When CsCl-type RuSi (space group Pm-3m) is calculated with PET-OMAD-S (machine-learned potential), the shear modulus (VRH average) is 113.6 GPa, the aggregate Young's modulus Y (VRH) is 295.8 GPa, the C11 is 455.3 GPa, the C12 is 146.8 GPa, the C44 is 92.35 GPa and the VRH Poisson's ratio is 0.302.

When rock-salt TaC (space group Fm-3m) (-1.6% biaxial strain in the (001) plane) is calculated with r²SCAN, the mean atomic volume is 11 Å3/atom. Experimentally, unstrained TaC (Fm-3m) has a volume of 11.04 Å³/atom (diffraction).

When nickeline (NiAs) (space group P63/mmc, #194) (at 8 GPa) is calculated with LDA, the near-Fermi-level density of states (DOS, window half-width ≈ 0.2 eV) is 0.493 states/eV per atom and the Fermi velocity averaged over the Fermi surface is 6.201 10⁵ m/s.

When tetragonal AlZrCSi (space group P4/mmm, #123) is calculated with PBE (remark: doubtful: it includes the strain energy of another functional's geometry), the formation energy is 0.2 eV per atom.

When tetragonal ordered In0.5Al0.5Sb (space group P-4m2, #115) is calculated with PET-OMAD-S (machine-learned potential), the mean atomic volume is 32 Å3/atom.

When hexagonal Be (space group P63/mmc, #194) (-2.4% uniaxial strain along [0001]) is calculated with PBEsol (remark: doubtful), the bulk resistivity at room temperature is 3 μΩ-cm. Experiment gives unstrained Be (hexagonal, P63/mmc) a resistivity of 4 μΩ cm.

When rhombohedral lithium indium selenide LiInSe2 (space group R-3m, #166) is calculated with PBEsol, the density ρ is 5.502 g/cm³, the average distance from each atom to its closest neighbor is 2.758 Å, the unit-cell edge length a is 3.897 Å, the unit-cell parameter c is 19.26 Å and the average Li-site bond length (6 nearest neighbors) is 2.775 Å. Experiment gives LiInSe2 (orthorhombic, Pna21) a density of 4.47 g/cm³.

When rhombohedral KO3Br (space group R3m, #160) is calculated with PBE, the formation energy is -0.6 eV per atom. Experimentally, KO3Br (R3m) has a formation enthalpy of -86 kcal/mol (single crystal, 298 K).

When alpha-quartz SiO2 (space group P3121, #152) is calculated with PBEsol, the lowest optical phonon frequency at Γ (imaginary shown as negative) is 121.3 cm-1.

We ran PBE on cubic Zr-Ru compound ZrRu3 (space group Pm-3m, #221) and found that its mean atomic volume is 15 Å3/atom.

We ran PBEsol on rhombohedral ordered Sc0.5Al0.5N (space group R3m, #160) and found that its bulk modulus K is 166 GPa.

When fluorite-type AuGa2 is calculated with PBE, the C44 is 21.78 GPa, the VRH Poisson's ratio is 0.392, the aggregate compressional wave velocity VP is 3.123 km s⁻¹, the S-wave velocity of the polycrystalline material is 1.317 km s⁻¹ and the elastic Debye temperature θD is 163.6 K. Measurements on it find a Debye temperature of 192 K (CaF2 type, calorimetric, from 1.4-4.2 K heat capacity, low-temperature calorimetry).